First-principles data

Calculations on Sc₅FeTe₆ (P-31m) with PBEsol+SOC yield a mean density of states in a window of roughly ±0.4 eV centred on EF of 0.778 states/eV per atom, a highest spin moment of any atom of 2.622 Bohr magnetons and a highest atom-resolved orbital moment mL in absolute value of 0.146 Bohr magnetons.

With DFT (LDA), we obtain for Ca₃MgCdAl (I4/mmm) a mean density of states in a window of roughly ±0.4 eV centred on EF of 0.633 states/eV per atom and an enthalpy of mixing ΔH_mix from the P4/mmm end members Ca₃Mg₂Al and Ca₃Cd₂Al of 1.646 meV/atom.

Calculations on Ti2NiAl8 (P4/mmm) with DFT (r2SCAN) yield a mean density of states in a window of roughly ±0.4 eV centred on EF of 0.450 states/eV per atom.

Calculations on ordered Ta₀.₅Nb₀.₅W (Immm) with HSEsol yield a mean density of states in a window of roughly ±0.4 eV centred on EF of 0.625 states/eV per atom.

With HSEsol, we obtain for CaRhN (P4/mmm) a mean density of states in a window of roughly ±0.4 eV centred on EF of 0.292 states/eV per atom.

With hybrid DFT (HSE06), we obtain for ordered Zr₀.₅Ti₀.₅V₂Mo₃ (C2/m) a mean density of states in a window of roughly ±0.4 eV centred on EF of 0.812 states/eV per atom, a highest Γ-point phonon frequency of the simulation cell of 290.4 cm⁻¹ and an enthalpy of mixing ΔH_mix from the Cmmm end members TiV₂Mo₃ and ZrV₂Mo₃ of 7.594 meV/atom.

Calculations on Ba2Rh4Ga2AsP (Amm2) with BLYP yield a mean density of states in a window of roughly ±0.4 eV centred on EF of 0.331 states/eV per atom.

With hybrid DFT (HSE06), we obtain for TaRuN₂ (P321) a mean density of states in a window of roughly ±0.4 eV centred on EF of 0.305 states/eV per atom.

Calculations on LaCuAl3 (Fmm2) with optB88-vdW yield a mean density of states in a window of roughly ±0.4 eV centred on EF of 0.312 states/eV per atom.

Calculations on V₂MoCr (Immm) with DFT (LDA) yield a mean density of states in a window of roughly ±0.4 eV centred on EF of 0.953 states/eV per atom.

With optB88-vdW, we obtain for RhAg₄ (I4/m) a mean density of states in a window of roughly ±0.4 eV centred on EF of 0.654 states/eV per atom.

With DFT (r2SCAN), we obtain for TiNbB₂ (Pm) a mean density of states in a window of roughly ±0.4 eV centred on EF of 0.372 states/eV per atom, a highest Γ-point phonon frequency of the simulation cell of 700.7 cm⁻¹ and an enthalpy of mixing ΔH_mix from the Cmcm end members NbB and TiB of -9.962 meV/atom.

Calculations on Ba2Rh2Si5Ge (Amm2) with DFT (PBEsol) yield a mean density of states in a window of roughly ±0.4 eV centred on EF of 0.402 states/eV per atom, a shear modulus (VRH average) of 50.84 GPa, a Young's modulus (Voigt–Reuss–Hill average) of 130.2 GPa, a highest Γ-point phonon frequency of the simulation cell of 352.2 cm⁻¹, an enthalpy of mixing ΔH_mix from the I4mm end members BaRhGe₃ and BaRhSi₃ of -6.713 meV/atom and an isotropic Poisson ratio (VRH) of 0.280.

With DFT (r2SCAN), we obtain for LaYBi (Fmmm) a mean density of states in a window of roughly ±0.4 eV centred on EF of 0.890 states/eV per atom.

With BLYP, we obtain for TiTaNbC₃ (P-3m1) a mean density of states in a window of roughly ±0.4 eV centred on EF of 0.345 states/eV per atom.

Calculations on 9R-BaRuO₃ (R-3m) (+1.6% uniaxial strain along [0001]) with WC yield a mean density of states in a window of roughly ±0.4 eV centred on EF of 0.595 states/eV per atom.

Calculations on TaSeS (P2/m) (on the lattice of PtSeS) with DFT (r2SCAN) yield a mean density of states in a window of roughly ±0.4 eV centred on EF of 0.602 states/eV per atom.

Calculations on cubic perovskite SrRuO₃ with DFT (PBEsol) yield a mean density of states in a window of roughly ±0.4 eV centred on EF of 0.621 states/eV per atom, a spin polarization around the Fermi energy of 2.80 % and a highest spin moment of any atom of 0.822 Bohr magnetons. Measurements on SrRuO3 (Pnma) find an ordered moment of 1.4 μB (for Ru, neutron powder diffraction).

Calculations on ordered LaCo₂Sb₁.₅As₀.₅ (Amm2) with DFT (LDA) yield a mean density of states in a window of roughly ±0.4 eV centred on EF of 0.851 states/eV per atom, a spin polarization around the Fermi energy of -33.38 % and a highest spin moment of any atom of 0.748 Bohr magnetons.

Calculations on ordered LaZn₀.₅Cd₁.₅ (P-6m2) with DFT (PBEsol) yield a mean density of states in a window of roughly ±0.4 eV centred on EF of 0.721 states/eV per atom, a shear modulus (VRH average) of 29.10 GPa, a Young's modulus (Voigt–Reuss–Hill average) of 74.04 GPa, a highest Γ-point phonon frequency of the simulation cell of 149.1 cm⁻¹, an enthalpy of mixing ΔH_mix from the P6/mmm end members LaCd₂ and LaZn₂ of 20.55 meV/atom and an isotropic Poisson ratio (VRH) of 0.272.

With PBEsol+SOC, we obtain for Ti₃RhMnCo (I4/mmm) a mean density of states in a window of roughly ±0.4 eV centred on EF of 0.768 states/eV per atom, a highest spin moment of any atom of 0.592 Bohr magnetons and a highest atom-resolved orbital moment mL in absolute value of 0.024 Bohr magnetons.

With DFT (PBEsol), we obtain for BaTl₂Te₄ (Cccm) a mean density of states in a window of roughly ±0.4 eV centred on EF of 0.171 states/eV per atom.

With BEEF-vdW, we obtain for TiAg3 (I4/mmm) a mean density of states in a window of roughly ±0.4 eV centred on EF of 0.937 states/eV per atom, a spin polarization around the Fermi energy of 26.78 % and a highest spin moment of any atom of 0.713 Bohr magnetons.

Calculations on ordered La₃PSe₀.₅S₁.₅ (C2) with r2SCAN+D4 yield a mean density of states in a window of roughly ±0.4 eV centred on EF of 0.447 states/eV per atom and an enthalpy of mixing ΔH_mix from the Immm end members La₃PSe₂ and La₃PS₂ of 2.909 meV/atom.